Computed values

B20 AuBe / LDA / volume 12.3 Å³ per atom; vs observed: volume = 12.71 Å³/atom (diffraction)
intermetallic VAl2 (P6/mmm) / PBEsol / volume 14.4 Å³ per atom